With HSE, we obtain for Ag3PSe4 (No. 31) a theoretical least direct gap of 1.55 eV.

With HSE, we obtain for Cs4PbCl6 (R-3c) a theoretical least direct gap of 5.20 eV. Measurements on it find an optical gap of 4.37 eV (optical absorption).

With HSE, we obtain for GeSiSe3 (No. 14) a theoretical least direct gap of 2.31 eV and a theoretical band gap with spin-orbit coupling of 2.23 eV.

Calculations on YBiSe3 (Pnma) with HSE06+D3 yield a theoretical least direct gap of 1.71 eV, a theoretical band gap with spin-orbit coupling of 1.22 eV, a density of 6.45 g/cm³ and an energy above competing phases of 48 meV/atom.

Calculations on CdNi2TeO6 (No. 146) with HSE yield a theoretical least direct gap of 2.94 eV and a theoretical band gap with spin-orbit coupling of 2.81 eV.

With HSE, we obtain for lanthanum cobaltite (No. 15) a theoretical least direct gap of 2.61 eV, a density of 7.21 g/cm³ and an energy above competing phases of 2 meV/atom. In the lab, LaCoO3 (R-3c) shows a density of 7280 kg/m³ (298 K, from lattice constants). In the lab, LaCoO3 (perovskite, R-3c) shows a band gap of 0.8 eV (approximate value).

Calculations on Cu3AsS4 (Pmn21) with HSE yield a theoretical least direct gap of 0.97 eV and a theoretical band gap with spin-orbit coupling of 0.97 eV. Experimentally, it has a smallest direct gap of 1.44 eV (optical and photocurrent spectra) and a band gap of 1.24 eV.

With r2SCANh, we obtain for Cu2CdIn2Se5 (No. 8) a theoretical least direct gap of 0.49 eV, a density of 5.67 g/cm³ and an energy above competing phases of 13 meV/atom.

Calculations on zircon-type YAsO4 (I41/amd) with HSE yield a theoretical least direct gap of 6.19 eV, a theoretical band gap with spin-orbit coupling of 6.19 eV, a density of 4.82 g/cm³ and an energy above competing phases of -177 meV/atom. Experimentally, it has a density of 4.87 g/cm³ (chernovite).

Calculations on Ni2Te3O8 (No. 15) with r2SCAN+U yield a theoretical least direct gap of 3.55 eV and a theoretical band gap with spin-orbit coupling of 3.46 eV.

With r2SCANh, we obtain for CuNi2O4 (No. 12) a theoretical least direct gap of 0.84 eV, a density of 6.01 g/cm³ and an energy above competing phases of 106 meV/atom.

Calculations on Ba2SeO5 (No. 62) with HSE yield a theoretical least direct gap of 4.63 eV, a theoretical band gap with spin-orbit coupling of 4.63 eV, a density of 5.74 g/cm³ and an energy above competing phases of 54 meV/atom.